DFT results

With r2SCAN meta-GGA, we obtain for Cd5HgS6 (P31m) (remark: doubtful) a κ_L (⊥ c, 300 K) of 3.216 W/(m K) and an average lattice thermal conductivity of the isotopically pure crystal at 300 K of 3.482 W/(m K).
With r2SCAN meta-GGA, we obtain for Hg2Cd4SeTe5 (P3m1) (remark: doubtful) a κ_L (⊥ c, 300 K) of 1.430 W/(m K).
With r2SCAN meta-GGA, we obtain for PbGe7 (R3) (remark: doubtful; metallic, and in good metals electrons carry most of the heat; the lattice part leaves out scattering by electrons, so may be too high) a κ_L (⊥ c, 300 K) of 3.171 W/(m K).
With GGA-PBEsol, we obtain for Ba2CaB2O6 (R-3m) (remark: doubtful) a κ_L (⊥ c, 300 K) of 1.494 W/(m K) and a κ_L along the c axis at 300 K of 1.364 W/(m K).
In the lab, CaCl2 (Pnnm) shows a thermal conductivity of 0.04 W/(cm K). Calculations on CaCl2 (R-3m) with rev-vdW-DF2 (remark: doubtful: two programs disagree under rev-vdW-DF2) yield a κ_L (⊥ c, 300 K) of 4.406 W/(m K) and a κ_L along the c axis at 300 K of 1.334 W/(m K).
Calculations on KZnP (P4/nmm) with GGA-PBEsol (remark: doubtful: two programs disagree under PBEsol) yield a κ_L (⊥ c, 300 K) of 5.360 W/(m K) and a κ_L along the c axis at 300 K of 1.536 W/(m K).
When unstrained SiO2 (P3221) is measured, the thermal conductivity is 6.21 W/(m K) (in the basal plane, 300 K, TPRC recommended value from measurements) and the thermal conductivity is 10.4 W/(m K) (along c, 300 K, TPRC recommended value from measurements). Calculations on beta-cristobalite SiO2 (I-42d) ([110]–[001] shear strain: +2.4%) with r2SCAN meta-GGA (remark: doubtful: two programs disagree under PBEsol) yield a κ_L (⊥ c, 300 K) of 11.38 W/(m K), a κ_L along the c axis at 300 K of 10.43 W/(m K) and an average lattice thermal conductivity of the isotopically pure crystal at 300 K of 11.08 W/(m K).
Calculations on ordered HgS0.75Se0.25 (P3m1) with GGA-PBEsol (remark: doubtful: two programs disagree under PBEsol) yield a κ_L (⊥ c, 300 K) of 0.979 W/(m K) and a κ_L along the c axis at 300 K of 0.731 W/(m K).